Computed values

ZnMnSeTe [No. 166], FM ordering | DFT-LDA | lattice parameter a: 3.657 Å | lattice parameter c: 39.32 Å | crystallographic density Dx: 7.151 g/cm^3 | nearest-neighbor distance averaged over all atoms: 2.601 Å
Ga4TeSe2S [P3m1] | PBE+D3(BJ) | lattice parameter a: 3.816 Å | lattice parameter c: 15.99 Å | crystallographic density Dx: 4.911 g/cm^3 | nearest-neighbor distance averaged over all atoms: 2.472 Å | shortest Ga–neighbor distance in the first coordination shell: 2.420 Å | longest Ga bond length in the first coordination shell: 2.611 Å
Mg2ZnO3 [No. 187], +2.4% [1-100] uniaxial strain | DFT (PBE) | lattice parameter a: 3.567 Å | lattice parameter c: 12.84 Å | crystallographic density Dx: 3.874 g/cm^3 | nearest-neighbor distance averaged over all atoms: 2.040 Å | shortest Mg–neighbor distance in the first coordination shell: 2.039 Å | longest Mg bond length in the first coordination shell: 2.154 Å
Ir2ZnB2 [No. 139] | DFT (PBE) | lattice parameter a: 2.989 Å | lattice parameter c: 12.72 Å | crystallographic density Dx: 13.77 g/cm^3 | nearest-neighbor distance averaged over all atoms: 2.241 Å | shortest Ir–neighbor distance in the first coordination shell: 2.156 Å | longest Ir bond length in the first coordination shell: 2.156 Å; vs experiment: a = 2.963, c = 12.621 Å (diffraction)
Sn4C3Ge [No. 156], +1.5% [0001] uniaxial strain | rev-vdW-DF2 | lattice parameter a: 3.698 Å | lattice parameter c: 12.88 Å | crystallographic density Dx: 6.351 g/cm^3 | nearest-neighbor distance averaged over all atoms: 2.265 Å | shortest Ge–neighbor distance in the first coordination shell: 2.572 Å | longest Ge bond length in the first coordination shell: 2.713 Å
VSnSe4 [No. 156], pressurized to 1.5 GPa | PBE+D3(BJ) | lattice parameter a: 3.618 Å | lattice parameter c: 11.53 Å | crystallographic density Dx: 6.169 g/cm^3 | nearest-neighbor distance averaged over all atoms: 2.599 Å | ⟨d⟩ from the V site to its 6 NNs: 2.533 Å
WMoS4 [No. 187], pressurized to 0.5 GPa | PBE+D3(BJ) | lattice parameter a: 3.146 Å | lattice parameter c: 12.02 Å | crystallographic density Dx: 6.574 g/cm^3 | nearest-neighbor distance averaged over all atoms: 2.401 Å | shortest Mo–neighbor distance in the first coordination shell: 2.397 Å | longest Mo bond length in the first coordination shell: 2.397 Å
YInN2 [No. 11], -1.5% (010) biaxial strain | DFT (r2SCAN) | lattice parameter a: 6.607 Å | b: 4.882 Å | lattice parameter c: 7.442 Å | crystallographic density Dx: 7.144 g/cm^3 | nearest-neighbor distance averaged over all atoms: 2.306 Å | shortest N–neighbor distance in the first coordination shell: 2.273 Å
NaCdSb [No. 62], +1.6% (001) biaxial strain | DFT (PBEsol) | lattice parameter a: 8.054 Å | b: 4.811 Å | lattice parameter c: 8.311 Å | crystallographic density Dx: 5.304 g/cm^3 | nearest-neighbor distance averaged over all atoms: 2.977 Å | shortest Cd–neighbor distance in the first coordination shell: 2.854 Å
RuW2NbO8 [No. 65], pressurized to 6 GPa | DFT (PBEsol) | lattice parameter a: 6.818 Å | b: 6.864 Å | lattice parameter c: 5.541 Å | crystallographic density Dx: 8.832 g/cm^3 | nearest-neighbor distance averaged over all atoms: 1.959 Å | shortest Ru–neighbor distance in the first coordination shell: 1.927 Å
Na2TaNbO6 [No. 146] | DFT (PBE) | lattice parameter a: 5.545 Å | lattice parameter c: 13.83 Å | crystallographic density Dx: 5.627 g/cm^3 | nearest-neighbor distance averaged over all atoms: 2.026 Å
RuCo2PtSi8 [No. 160], -1% (0001) biaxial strain | DFT (PBE) | lattice parameter a: 3.821 Å | lattice parameter c: 40.19 Å | crystallographic density Dx: 6.261 g/cm^3 | nearest-neighbor distance averaged over all atoms: 2.338 Å | shortest Co–neighbor distance in the first coordination shell: 2.245 Å | longest Co bond length in the first coordination shell: 2.350 Å